{"formula": "TiZrPb2O6", "sg": "No. 25", "case": "+0.5% biaxial strain parallel to (001)", "xc": "MACE-MPA-0 (machine-learned potential)", "energy relative to the unstrained cell [meV/atom]": 0.156, "mean in-plane stress, positive in tension [GPa]": 0.329}
{"formula": "Nb6AsP5", "sg": "No. 44", "case": "uniaxial [010] strain of +2.4%, laterally clamped", "xc": "DFT-PBEsol", "mean distance to the nearest neighbour [Å]": 2.535, "shortest distance from Nb to its first shell of neighbours [Å]": 2.503, "longest distance from Nb to its first shell of neighbours [Å]": 2.607}
{"formula": "Al4NPAs2", "sg": "No. 111", "case": "keeping the Ga4NPAs2 lattice", "xc": "DFT-PBEsol", "calculated band gap [eV]": 0.00}
{"formula": "white tin (Sn)", "measured": "volume 27.06 Å³/atom (298 K, diffraction)", "xc": "DFT-PBEsol", "volume [Å³/atom]": 26.9}
{"formula": "cubic TiPbO3", "sg": "No. 221", "case": "external pressure of 8 GPa", "measured": "TiPbO3 (P4mm) at ambient pressure: volume 12.66 Å³/atom (90 K, diffraction)", "xc": "DFT-PBEsol", "volume [Å³/atom]": 11.6}
{"formula": "Rb3As5O9", "sg": "No. 157", "xc": "DFT (r2SCAN)", "volume [Å³/atom]": 20.8}
{"formula": "Ga2PAs", "sg": "No. 115", "case": "+1% biaxial strain parallel to (100)", "xc": "DFT-PBE", "volume [Å³/atom]": 22.9}
{"formula": "Al6P3As2Sb", "sg": "No. 156", "xc": "PET-OMAD-S (machine-learned potential)", "elastic constant C44 [GPa]": 29.26, "Poisson's ratio (Hill average)": 0.294, "Vickers hardness (empirical estimate) [GPa]": 5.076, "longitudinal speed of sound in a polycrystal [km/s]": 5.972, "transverse speed of sound in a polycrystal [km/s]": 3.224, "elastic Debye temperature [K]": 379.4}
{"formula": "Sr2HfZrO6", "sg": "C2/m", "xc": "DFT-PBE", "calculated band gap [eV]": 3.80}
{"formula": "Ni3Sc", "sg": "No. 221", "xc": "DFT (LDA)", "magnetic moment [μB/atom]": 0.00}
{"formula": "Hf2ZrBa3O9", "sg": "No. 123", "case": "keeping the Ba3ZrTi2O9 lattice", "xc": "DFT-PBEsol", "mean distance to the nearest neighbour [Å]": 2.187, "mean distance from the Hf site to its 6 nearest neighbours [Å]": 2.022}
{"formula": "BiTeCl", "sg": "No. 186", "case": "under uniaxial strain of +0.75% in the [0001] direction", "measured": "BiTeCl (P63mc): band gap 0.77 eV (an absorption edge that doping may raise slightly, at 5 K, by infrared transmission, on thin flakes)", "xc": "HSEsol", "calculated smallest direct gap [eV]": 1.775}
{"formula": "1T-PtSe2", "sg": "P-3m1", "xc": "DFT (r2SCAN)", "density of states within about 0.2 eV of the Fermi level [states/eV per atom]": 0.196, "mean Fermi velocity [10⁵ m/s]": 4.655}
{"formula": "Ti3LiSe6", "sg": "No. 164", "xc": "PBE+D3(BJ)", "density of states within about 0.2 eV of the Fermi level [states/eV per atom]": 0.421}
{"formula": "SnHfO4", "sg": "No. 11", "xc": "DFT-PBE", "mean distance from the Sn site to its 4 nearest neighbours [Å]": 2.085}
{"formula": "1T'-TaTe2", "sg": "No. 12", "case": "-0.5% biaxial strain parallel to (001)", "xc": "r2SCAN+D3(BJ)", "density of states within about 0.2 eV of the Fermi level [states/eV per atom]": 0.353, "energy relative to the unstrained cell [meV/atom]": 0.431, "mean in-plane stress, positive in tension [GPa]": -0.513}
{"formula": "CuAl", "sg": "No. 166", "xc": "DFT (LDA)", "density of states within about 0.2 eV of the Fermi level [states/eV per atom]": 0.328}
{"formula": "AlSc2N3", "sg": "No. 164", "case": "under uniaxial strain of +2.4% in the [0001] direction", "xc": "DFT-PBE", "volume [Å³/atom]": 10.7}
{"formula": "Cd2RhMn", "sg": "No. 225", "case": "external pressure of 6 GPa", "xc": "LDA (VWN)", "density of states within about 0.2 eV of the Fermi level [states/eV per atom]": 0.581, "mean Fermi velocity [10⁵ m/s]": 4.504, "spin polarisation near the Fermi level [%]": -32.28, "largest spin moment on one atom [μB]": 3.569}
{"formula": "MoW2NbSe8", "sg": "No. 156", "case": "external pressure of 4 GPa", "xc": "rev-vdW-DF2", "density of states within about 0.4 eV of the Fermi level [states/eV per atom]": 0.220}
{"formula": "2H-SnS2", "case": "under +4.5% shear between [11-20] and [1-100]", "measured": "unstrained SnS2 (P-3m1): band gap 2.34 eV (indirect absorption edge at 5-300 K)", "xc": "DFT (LDA)", "calculated band gap [eV]": 0.84}
{"formula": "GaAlO3", "sg": "R3m", "case": "+1% biaxial strain in the (0001) plane", "xc": "MACE-MPA-0 (machine-learned potential)", "volume [Å³/atom]": 10.1}
{"formula": "alpha-GaN", "measured": "band gap 3.5 eV (wurtzite)", "xc": "GW (G0W0 from PBE)", "calculated smallest direct gap [eV]": 2.834}
{"formula": "Ga3Co2Ir", "sg": "No. 123", "case": "external pressure of 6 GPa", "xc": "DFT-PBEsol", "density of states within about 0.2 eV of the Fermi level [states/eV per atom]": 0.422, "spin polarisation near the Fermi level [%]": 20.51, "largest spin moment on one atom [μB]": 0.289}